At the DFT-PBEsol level, Al5P2As3 (space group #119) shows a static dielectric constant of 11.2. At the DFT-PBEsol level, IrAsTe (space group #29) (remark: doubtful) shows a static dielectric constant of 25.2. According to DFT-PBEsol, RbMgP (space group P4/nmm) has a static dielectric constant of 11.2. At the DFT-PBEsol level, ScBN2 (space group #156) shows a static dielectric constant of 35.8. According to DFT-PBEsol, BaGe4O9 (space group #150) ((11-20) plane strained biaxially by -1.6%) (remark: doubtful: the cell isn't fully relaxed) has a static dielectric constant of 12.4. At the DFT-PBEsol level, Pb2ZrTiO6 (space group #25) ((001) plane strained biaxially by -1.5%) shows a static dielectric constant of 98.2. In the lab, unstrained PbZr0.5Ti0.5O3 (alloy, P4mm) shows a static permittivity of 641 (298 K, capacitance bridge). According to DFT-PBEsol, Ba2MgUO6 (space group Fm-3m) (+3% biaxial strain in the (111) plane) has a static dielectric constant of 29.3. At the DFT-PBEsol level, NaIBr2 (space group R-3m) (remark: doubtful) shows a static dielectric constant of 7.8.